Computed values

tetragonal AcInOSe₂ (P4/nmm) by PBEsol -> electron band mass 0.90 mₑ
cubic AgMnF₃ (Pm3̄m) by PET-OMat-S (machine-learned potential) -> minimum optical phonon frequency ω_min at the Γ point (imaginary modes negative) -48.96 cm-1
orthorhombic Ti₃MoSi₄ (Pmmm) by SOGGA -> bulk modulus 164 GPa
monoclinic C₃₄H₂₂S₄ (C2/m), under 1 GPa pressure by r²SCAN+D3(BJ) -> atomic volume 10.0 Å3/atom [experimental value: C34H22S4 (C2/m) at ambient pressure: volume 11.16 Å³/atom (150 K, diffraction)]
orthorhombic trifluorophosphine sulfide (Pmn2₁) by GLLB-SC -> mh* (harmonic average over directions) 2.642 mₑ
hexagonal ordered Hf₀.₅Ti₀.₅As₀.₅P₀.₅ (P6₃mc) by PET-MAD-S 1.6 (machine-learned potential) -> stiffness matrix element C44 124.4 GPa, VRH Poisson's ratio 0.229, longitudinal sound speed in the polycrystalline material 5.501 km/s, polycrystalline transverse sound velocity 3.260 km/s, θD^el 414.5 K
Fe7Co (Pmmm) by PBEsol -> mean density of states in a window of roughly ±0.2 eV centred on EF 0.872 states/eV per atom, spin polarisation in the vicinity of the Fermi level 33.08 %, GH 102.3 GPa, isotropic Young's modulus in the Voigt–Reuss–Hill (VRH) scheme 264.4 GPa, maximum spin magnetic moment on a single atom 2.526 μB, VRH Poisson's ratio 0.292
ordered Sb₂S₁.₅Se₁.₅, atomically thin sheet, +4% in-plane biaxial strain by r²SCAN (remark: doubtful) -> conduction band minimum below the vacuum level 4.81 eV
tetragonal Ni₁₂In₃Sn (P4/mmm) by HSE06 (remark: doubtful) -> atomic volume 12.9 Å3/atom
CaSeF6 (C2/m) by PET-MAD-S 1.6 (machine-learned potential) -> minimum optical phonon frequency ω_min at the Γ point (imaginary modes negative) -36.09 cm-1
α-Ga₄GeO₈, -1.5% uniaxial deformation along [010] by PBEsol -> atomic volume 10.9 Å3/atom [experimental value: unstrained Ga4GeO8 (C2/m): volume 10.84 Å³/atom (diffraction)]
monoclinic Sc₂Fe₂CoAl (C2/m) by TM -> mean density of states in a window of roughly ±0.2 eV centred on EF 0.735 states/eV per atom, spin polarisation in the vicinity of the Fermi level -6.20 %, maximum spin magnetic moment on a single atom 1.747 μB
rhombohedral Li₇TaO₆ (R3), [112̄0]–[11̄00] shear strain: +4.5% by LMBJ (remark: doubtful) -> electron band mass 5.57 mₑ
trigonal W₂TiMoS₈ (P3m1) by LDA -> atomic volume 17.1 Å3/atom
monoclinic Cs₄PtO₄ (C2/m), -1.5% biaxial strain parallel to (001) by BLYP -> mean density of states in a window of roughly ±0.2 eV centred on EF 1.283 states/eV per atom
In3Al4As4Bi3 (R3m), at 2 GPa by r²SCAN -> atomic volume 28.1 Å3/atom